DFT results

Bi2Te3 (R-3m), sheet, 2 layers | LDA (VWN) | computed band gap: 0.50 eV; vs experimental value: Bi2Te3 (rhombohedral tetradymite, R-3m): band gap = 0.14 eV (film, 10 layers, 300 K, ARPES)
hexagonal MoSiC₂ (#186), neutral vacancy on the silicon sublattice, 32-atom cell, chemical potentials of the pure elements | PET-OMat-S (machine-learned potential) | formation energy: 4.08 eV
trigonal ordered Sn₀.₅Si₀.₅C (#156) | PBE (remark: without LO-TO splitting) | highest zone-center phonon: 826 cm⁻¹
Cd2SSe (P3m1), (11-20) surface, 6.3 Å film | MS2 | ionization energy: 6.09 eV
cubic ordered GaAs₀.₇₅P₀.₂₅ (#215) | PET-OMAD-S (machine-learned potential) | transverse speed of sound in a polycrystal: 2.773 km/s | elastic Debye temperature: 327.3 K
tetragonal strontium titanate | r2SCAN | formation energy: -3.46 eV per atom; vs experimental value: SrTiO3 (Pm-3m): formation enthalpy = -400.9 kcal/mol (298 K)
tetragonal silver indium selenide (100) (#129), 7.9 Å thick film | r2SCAN (remark: doubtful: it includes the strain energy of another functional's geometry) | surface energy: 0.37 J/m²
rhombohedral ordered AlTe₀.₅Se₀.₅ (#160) | r²SCAN+rVV10 | computed band gap: 1.15 eV
monoclinic ordered Ge₀.₅Si₂.₅N₄ (#6), carbon-for-nitrogen substitution (site 6 of 8), sublattice concentration 1/16 | PBEsol | lattice constant a: 7.714 Å | lattice constant b: 2.957 Å | lattice constant c: 7.742 Å | mean distance from the doped site to its 3 nearest neighbours: 1.807 Å | change in volume per atom: 1.295 %
orthorhombic lead sulfite (001) (#62), 10.2 Å thick film | PBEsol | mean distance to the nearest neighbour: 1.737 Å | distance between the film's outermost nuclei: 9.609 Å | shortest distance between two atoms: 1.508 Å
titanium dioxide-B (001), 18.8 Å thick film | SevenNet-l3i5 (machine-learned potential) | surface energy: 0.43 J/m²; vs experimental value: TiO2 (rutile, P42/mnm): mean surface energy = 2.2 J/m² (anhydrous surface)
tetragonal ordered Cd₀.₅Zn₀.₅Te (110) (#122), 11.1 Å thick film | PBEsol | electron affinity: 3.73 eV
monoclinic Hf₆Al₂CN (#12) | PBE | density of states within about 0.2 eV of the Fermi level: 0.503 states/eV per atom
monoclinic ordered AuZn₀.₅Cd₀.₅ (#10) | PBEsol | volume: 17.0 Å³ per atom
hexagonal ordered In₀.₅Ga₀.₅Se (#186), atomically thin sheet, 1 ML | PBE+D3 | computed smallest direct gap: 1.679 eV
orthorhombic In₅AlSb₆ (#25), neutral aluminum on the indium site (site 2 of 3), 24-site supercell | PBE0 (remark: doubtful: the step to a band edge, which was taken from another method's bands, may not hold here) | computed widest gap near the Fermi level: 1.412 eV | computed gap between filled and empty levels: 1.412 eV
monoclinic magnesium metagermanate (#12) | rigid-ion Morse (force field) | bulk modulus: 154 GPa; vs experimental value: MgGeO3 (ilmenite, R-3): bulk modulus = 187 GPa (powder, isothermal, K' assumed 4, cubic anvil press XRD)
tetragonal ordered Sn₀.₅Ge₀.₅O₂ (100) (#113), 9.2 Å thick film | PBE0@PBE | computed smallest direct gap: 4.064 eV
orthorhombic PdNiSi₂ (#26), lithium-for-palladium substitution, 25% Li doping | r2SCAN | density of states within about 0.4 eV of the Fermi level: 0.267 states/eV per atom
orthorhombic Pb₂Ti₂O₅S (#38) | SevenNet-0 (machine-learned potential) | shear modulus (Hill average): 29.37 GPa | Young's modulus (Hill average): 76.08 GPa | Poisson's ratio (Hill average): 0.295 | longitudinal speed of sound in a polycrystal: 3.943 km/s | transverse speed of sound in a polycrystal: 2.125 km/s | elastic Debye temperature: 280.9 K
SnGe3Se2S2 (Pm) | r2SCAN (remark: doubtful: it includes the strain energy of another functional's geometry) | energy of mixing from SnGe3Se4 and SnGe3S4 in the Pm structure: -0.816 meV/atom
trigonal ordered GaSe₀.₅S₀.₅ (#164) | HSE06@PBE | computed band gap: 2.01 eV
4H-gold (0001) (#194), 4.8 Å thick film | PBEsol | mean distance to the nearest neighbour: 2.868 Å | distance between the film's outermost nuclei: 2.414 Å | shortest distance between two atoms: 2.868 Å
Hf2SnS6 (C2/m) | rev-vdW-DF2 | formation energy: -1.29 eV per atom